DFT results

We ran r2SCAN on Hg₃Zn₃SSe₅ [P3m1, #156] ((0001) plane strained biaxially by +3.6%) and found that its atomic volume is 26.7 Å^3/atom.

When La₂Cd₂Ge [Cmcm, #63] (-1.5% uniaxial strain parallel to [100]) is calculated with PBEsol, the atomic volume is 27.1 Å^3/atom.

We ran LDA on CrCo [P-6m2, #187] and found that its atomic volume is 10.2 Å^3/atom.

We ran PET-OMAD-S (machine-learned potential) on RuCu5 [P4/mmm] and found that its atomic volume is 11.8 Å^3/atom.

We ran rigid-ion Morse (force field) on K2NiF4-type dicalcium germanate ((001) plane strained biaxially by -1.5%) and found that its atomic volume is 11.5 Å^3/atom. In the lab, unstrained Ca2GeO4 (Pnma) shows a volume of 14.46 Å³/atom (295 K, diffraction).

When Ir3Cu5 [P4mm] is calculated with r2SCAN, the atomic volume is 12.7 Å^3/atom.

We ran r2SCAN on UAsTe [P4/nmm] (+4.5% biaxial strain in the (001) plane) and found that its atomic volume is 27.6 Å^3/atom. In the lab, unstrained UAsTe (P4/nmm) shows a volume of 25.36 Å³/atom (diffraction).

When Ni₂AlB₂ [Cmmm, #65] is calculated with PBEsol, the atomic volume is 9.1 Å^3/atom.

When Nb4GeC3 [P63/mmc] is calculated with r2SCAN, the atomic volume is 12.8 Å^3/atom.

We ran MACE-MPA-0 (machine-learned potential) on SrTaSb2 [R-3m] and found that its atomic volume is 28.1 Å^3/atom.

When Sc₂CuC₂ [C2/m, #12] is calculated with PBEsol, the atomic volume is 13.3 Å^3/atom.

When TaTiP [Pnma, #62] is calculated with PBEsol, the atomic volume is 14.5 Å^3/atom.

When spinel CuRh₂Se₄ ((100) plane strained biaxially by -1.5%) is calculated with r2SCAN, the atomic volume is 19.3 Å^3/atom.

When cooperite (platinous sulfide) ((001) plane strained biaxially by +1.5%) is calculated with LDA, the atomic volume is 18.3 Å^3/atom. When unstrained PtS (P42/mmc) is measured, the volume is 18.36 Å³/atom (diffraction).

When Sn₃Si₂ [R-3m, #166] (pressurized to 1.5 GPa) is calculated with optPBE-vdW, the atomic volume is 29.1 Å^3/atom.

When Ag₈Pb [I4/mmm, #139] is calculated with GFN1-xTB (tight binding), the atomic volume is 19.3 Å^3/atom.

We ran PBEsol on Ba₃SiS₄O [R3m, #160] (pressurized to 1.5 GPa) and found that its atomic volume is 26.4 Å^3/atom.

We ran GAM on Ta2GaC MAX phase [P63/mmc] (-1% biaxial strain in the (0001) plane) and found that its atomic volume is 13.9 Å^3/atom.

We ran SevenNet-l3i5 (machine-learned potential) on YScAl₄ [Pmma, #51] and found that its atomic volume is 19.3 Å^3/atom.

When Co₄AsP₃S₄ [Cm, #8] is calculated with PET-MAD-S 1.6 (machine-learned potential), the atomic volume is 13.8 Å^3/atom.

We ran r2SCAN on Ta₇V [Pmmm, #47] and found that its atomic volume is 17.5 Å^3/atom.

When KLiTlAs [R3m, #160] is calculated with PBEsol, the atomic volume is 27.7 Å^3/atom.

We ran r2SCAN on MgZnMo₂N₄ [P-3m1, #164] and found that its atomic volume is 9.9 Å^3/atom.

When W₆Si₃C₂N [P2, #3] is calculated with PET-OMAD-S (machine-learned potential), the atomic volume is 12.8 Å^3/atom.

When Ti5Cu3Ga2 [P3m1] is calculated with PET-OMat-S (machine-learned potential), the atomic volume is 15.5 Å^3/atom.

When MgCdZn₄Se₆ [P3m1, #156] (-1.5% uniaxial strain parallel to [1-100]) is calculated with PBEsol, the atomic volume is 23.8 Å^3/atom.

We ran HSE06 on Cu3PtZn [C2/c] and found that its atomic volume is 13.1 Å^3/atom.

We ran HSE06 on HfSi5N8 [I-4] (+3% biaxial strain in the (001) plane) and found that its atomic volume is 10.6 Å^3/atom.

We ran rigid-ion Morse (force field) on Mg₂ZrTiO₆ [R3, #146] ((11-20) plane strained biaxially by +1%) and found that its atomic volume is 11.1 Å^3/atom.

When PbHgTe₂ [P4/mmm, #123] is calculated with vdW-DF2, the atomic volume is 37.1 Å^3/atom.

We ran r2SCAN+D3(BJ) on C8H7ClO2Ru [P-1] and found that its atomic volume is 11.5 Å^3/atom.

When CsKGe₂H₆ [Pm, #6] is calculated with PBEsol, the atomic volume is 18.4 Å^3/atom.